## BiSb3Se3Te3 [R3m]
HSE06 results
remark: doubtful: the step to a band edge, which was taken from another method's bands, may not hold here
calculated bandgap: 0.29 eV

## RbAuSe [Cmcm]
PW91 results
m_e*: 0.62 mₑ

## HfSi2Ge3 [I-4m2]
PBEsol results
volume: 23.4 Å^3/atom

## CoFe3B4 [C2221]
PET-OMat-S (machine-learned potential) results
formation enthalpy: -0.36 eV atom⁻¹

## SnGe3Si2N8 [Pm], -0.8% uniaxial strain along [010]
HSE06@PBE results
calculated smallest valence-to-conduction band gap at the same k-point: 3.617 eV

## InNi2La2 [P4/mbm]
PBE results
density of electronic states g(E) within roughly 0.2 eV on either side of the Fermi level: 0.701 states/eV per atom

## TiPdSi2 [P21/m], -0.8% biaxial strain in the (100) plane
revPBE results
density of electronic states g(E) within roughly 0.2 eV on either side of the Fermi level: 0.343 states/eV per atom

## Au3Zn3Si2 [Pmmm], at 8 GPa
PBEsol results
remark: doubtful: the k-mesh, or the interpolation on it, may be too coarse
density of electronic states g(E) within roughly 0.2 eV on either side of the Fermi level: 0.331 states/eV per atom

## InBPAs [Ima2]
PET-OMat-S (machine-learned potential) results
formation enthalpy: 0.13 eV atom⁻¹

## Mg2CaAs2 [P-3m1]
PBEsol results
G_Hill: 38.04 GPa
Young's modulus (Voigt–Reuss–Hill average): 92.23 GPa
elastic stiffness coefficient c11: 107.6 GPa
elastic stiffness coefficient c12: 35.73 GPa
elastic stiffness coefficient c13: 27.37 GPa

## ordered Al0.75Ga0.25As [P-43m], +4.5% biaxial strain in the (111) plane, other dimensions held
PBEsol+D3(BJ) results
m_e*: 0.04 mₑ

## WHfS2Te2 [P-6m2], -1% biaxial strain in the (0001) plane
LDA results
density of electronic states g(E) within roughly 0.2 eV on either side of the Fermi level: 0.409 states/eV per atom

## Ga2In2AsSb3 [Cm], +0.5% biaxial strain in the (001) plane
PBEsol results
lattice parameter a: 14.63 angstrom
lattice constant b: 4.407 angstrom
c: 7.579 angstrom
mass per unit volume: 5.589 g cm⁻³
nearest-neighbor distance averaged over all atoms: 2.603 angstrom
shortest Ga–X distance (X in the first shell): 2.476 angstrom

## NiCoO2 [C2/m]
PBEsol results
average distance from the Co site to its 6 nearest neighbors: 2.069 angstrom

## TaZrSi2 [Pmmm]
PBEsol results
density of electronic states g(E) within roughly 0.2 eV on either side of the Fermi level: 0.539 states/eV per atom

## TiNi3Si3Ge [Pm], on the lattice of TiPt3Si3Ge
vdW-DF-cx results
density of electronic states g(E) within roughly 0.2 eV on either side of the Fermi level: 0.716 states/eV per atom

## ordered HgS0.6Se0.4 [R3m], -1% biaxial strain in the (0001) plane
PBEsol results
volume: 26.5 Å^3/atom

## GaP, +2% uniaxial strain along [110], other dimensions held
GW (G0W0 from PBE) results
calculated smallest valence-to-conduction band gap at the same k-point: 2.496 eV
measured: unstrained GaP (zincblende, F-43m): smallest direct gap = 2.78 eV (300 K)

## γ-CuI, -2% biaxial strain in the (111) plane
RPBE+U results
volume: 29.6 Å^3/atom
measured: unstrained CuI (F-43m): volume = 29.08 Å³/atom (diffraction)

## ordered PbS0.5Se0.5 [C2/m], +2% biaxial strain in the (001) plane
PBEsol results
volume: 27.7 Å^3/atom

## Zn4MgS3Se2 [R3m], -2.4% biaxial strain in the (0001) plane, other dimensions held
PET-MAD-S 1.6+D3(BJ) (machine-learned potential) results
strain-induced change in total energy: 12.82 meV/atom
mean in-plane stress σ_∥ (positive = tensile): -4.260 GPa

## ordered W3Ga0.5Al0.5 [Pm-3], -1.2% uniaxial strain along [110]
PBEsol results
mass per unit volume: 16.46 g cm⁻³
nearest-neighbor distance averaged over all atoms: 2.539 angstrom
shortest Ga–X distance (X in the first shell): 2.744 angstrom
longest center-to-vertex distance in the Ga coordination polyhedron: 2.778 angstrom
average strain perpendicular to the loading direction: 0.356 %

## Ti2N2O [Cmc21]
PBEsol results
volume: 16.2 Å^3/atom

## Pt
PBE results
elastic stiffness coefficient c44: 62.69 GPa
measured: C44 = 76.5 GPa (fcc)

## SnCdSSe [R3m]
LDA results
lowest optical phonon frequency at Γ (imaginary shown as negative): 72.37 cm-1

## BiTl3F6 [Fm-3m], at 1 GPa
PBE0 results
calculated smallest valence-to-conduction band gap at the same k-point: 4.250 eV

## In2CuSn [P3m1]
revPBE results
calculated bandgap: 0.00 eV

## ZrSiC2 [P63mc]
WC results
calculated smallest valence-to-conduction band gap at the same k-point: 0.641 eV

## Ag2Si2O5 [P2]
r²SCAN results
calculated smallest valence-to-conduction band gap at the same k-point: 1.889 eV

## Pd [Fm-3m]
optB88-vdW results
volume: 15.5 Å^3/atom
measured: volume = 14.75 Å³/atom (diffraction)

## Fe2Ni [Cmme]
MACE-MPA-0 (machine-learned potential) results
remark: without LO-TO splitting
maximum zone-center phonon frequency (no LO-TO splitting): 279 cm-1

## Nb4TiZrN6 [C2]
PET-OMat-S (machine-learned potential) results
volume: 11.0 Å^3/atom